DFT results

Al4Zn8Ag3TlTe16 (space group P-4m2, #115)
functional: HSEsol
volume: 29.9 Å³/atom

Ac2O3 (space group Ia-3)
functional: r²SCAN+rVV10
volume: 20.4 Å³/atom
measured: Ac2O3 (P-3m1): volume 18.16 Å³/atom (diffraction)

double perovskite HfMgLa2O6
functional: HSE06
volume: 13.1 Å³/atom

Ni5Sr2KGe5 (space group P4/nmm, #129)
functional: r²SCAN+rVV10
volume: 18.8 Å³/atom

Co16ScSi15 (space group R3, #146)
functional: r²SCAN
volume: 10.8 Å³/atom

GeAs2Se (space group Pmc21)
functional: optB86b-vdW
volume: 23.4 Å³/atom

GaBe8Zn3Te12 (space group P1, #1)
functional: r²SCANh
volume: 24.6 Å³/atom

CoWP (space group Pnma, #62)
functional: r²SCAN+rVV10
volume: 11.9 Å³/atom

Na2KAs (space group Fm-3m, #225)
functional: HSE06
volume: 24.9 Å³/atom

GaSb3S6 (space group P21/m)
functional: r²SCAN+rVV10
volume: 25.6 Å³/atom

Ru4Sr3O16 (space group P-4, #81)
functional: r²SCAN+U
volume: 15.4 Å³/atom

NaGe2N3 (space group Cmc2_1, #36)
functional: r²SCAN
volume: 12.2 Å³/atom